Simulation summary

* Ba4GeAs4 [#218]: r2SCAN+rVV10 bulk modulus 41 GPa
* Ta4Nb4Ru [#139]: r2SCAN+rVV10 bulk modulus 209 GPa
* PbFCl-type BiOBr: r2SCAN+rVV10 bulk modulus 44 GPa
* Y3GaTe2 [#139]: r²SCAN bulk modulus 60 GPa
* Si2Te [#121]: r2SCAN+rVV10 bulk modulus 52 GPa
* MnRuP [#62]: r²SCAN bulk modulus 181 GPa; vs experimental value: MnRuP (hexagonal Fe2P-type, P-62m): bulk modulus = 158 GPa (powder, 300 K, high-pressure synchrotron XRD)
* Sc6Pt5Ge [#10]: r²SCAN bulk modulus 135 GPa
* La2O2(CO3) [#40]: r²SCAN bulk modulus 115 GPa
* Cu2CdSnTeSe3 [#8]: r2SCAN+rVV10 bulk modulus 60 GPa
* La10Bi3Te3 [#189]: r2SCAN+rVV10 bulk modulus 57 GPa
* Ba2NiWO6 [#225]: r2SCAN+U+rVV10 bulk modulus 151 GPa
* Sr2Ni9Sb [Cmmm]: r²SCAN bulk modulus 122 GPa